Computed values

formula; space group; case; experiment; theory; remark; calculated band gap [eV]
Zn2CdO3; Cm; +1.5% [100] uniaxial strain; -; HSE06@PBE; -; 1.8
MoZrSi4; P2; -0.8% (010) biaxial strain; -; r2SCAN meta-GGA; -; 0.0
lanthanum yttrium oxide; P3m1; -; -; revPBE; -; 4.2
ZnMgAs2O7; C2; C2 atomic arrangement with 33% mixed pairs; -; HSE06@PBE; doubtful: the cells may differ in a second way, such as a distortion that only some of them made, so their differences needn't come from the stated change; 4.5
HgCdMgSe3; P3m1; +0.8% (11-20) biaxial strain; -; r2SCAN meta-GGA; -; 0.6
bismuth(III) sulfide; -; atomically thin sheet, biaxial in-plane strain ε = +1%; -; DFT-LDA; -; 0.9
PtCs2C2; P-3m1; -; -; DFT (PBEsol); -; 1.1
Pb2CuTeO6; I4/m; +2% biaxial strain in the (001) plane; -; DFT-LDA; -; 0.0
MgZnO2; P-4m2; -1.5% biaxial strain in the (001) plane; Mg0.5Zn0.5O (alloy): band gap = 4.5 eV (film, metastable solid solution); HSE06@PBE; -; 3.6
Mn2GeO2; -; atomically thin sheet; -; AM05; -; 0.0
14H-silicon carbide; P3m1; -1.5% (10-10) biaxial strain; unstrained SiC (phase not stated): band gap = 3.0 eV (indirect, at low temperature); DFT (PBE); -; 1.7
tetragonal calcium titanate perovskite; -; -2% (001) biaxial strain; unstrained CaTiO3 (Pnma): band gap = 3.62 eV; DFT (PBE); -; 2.4
FeLiP; P4/nmm; +3% [001] uniaxial strain; -; rSCAN; -; 0.0
HgCdSSe; P3m1; +1% (0001) biaxial strain; -; PBE0; -; 1.2
In3AlPAs3; P3m1; -; -; DFT (PBE); -; 0.3
Ru2B3; P63/mmc; +1% biaxial strain in the (10-10) plane; -; PW91; -; 0.0
TiZrHf2O8; P-42m; -1.5% (001) biaxial strain; -; HSE06 hybrid DFT; -; 5.2
K3CO3F; R-3c; +2% biaxial strain in the (10-10) plane, other dimensions held; -; HSE06@PBE; -; 5.5
Ba4As2O; I4/mmm; on the lattice of Ba4Sb2O; -; PBEsol+D3(BJ); -; 0.7
hexagonal NiSe; P63/mmc; at 5 GPa; -; WC; -; 0.0
GeSe; P63mc; -; GeSe (Pnma): band gap = 1.0 eV (single crystal, optical absorption); rev-vdW-DF2; -; 0.8
ScGe2SbTe5; P3m1; under biaxial strain of +3% in the (0001) plane, other dimensions fixed; -; rev-vdW-DF2; -; 0.4
Ti2SSe3; -; atomically thin sheet; -; r2SCAN+rVV10; -; 0.0
LaPb2TaO6; Pmm2; -; -; HSE06 hybrid DFT; -; 2.8
Ge3Si11; R3m; -0.5% uniaxial strain along [0001]; -; PBE0; -; 1.6
In2Cd3GeO8; Cm; under biaxial strain of +2.25% in the (001) plane, other dimensions fixed; -; revPBE+D3(BJ); -; 0.3
TaHf2Se6; -; atomically thin sheet; -; r2SCAN+rVV10; -; 0.0
beta-tungsten disilicide; -; -; WSi2 (hexagonal, P6222): band gap = 0.4 eV (film, resistivity vs temperature); SCAN; -; 0.3
zinc-blende gallium nitride; -; P = 3 GPa; GaN (cubic, F-43m) at ambient pressure: band gap = 3.23 eV (300 K); HSE06@PBE; -; 2.9
AgCuCs6O2; P-6m2; -0.5% (0001) biaxial strain; -; DFT-LDA; -; 1.5
Ag2CsCl3; Cmcm; -; -; HSE06 hybrid DFT; -; 3.8
Cd5ZnSSe5; Cm; -1.2% uniaxial strain along [010]; -; LAK; -; 1.5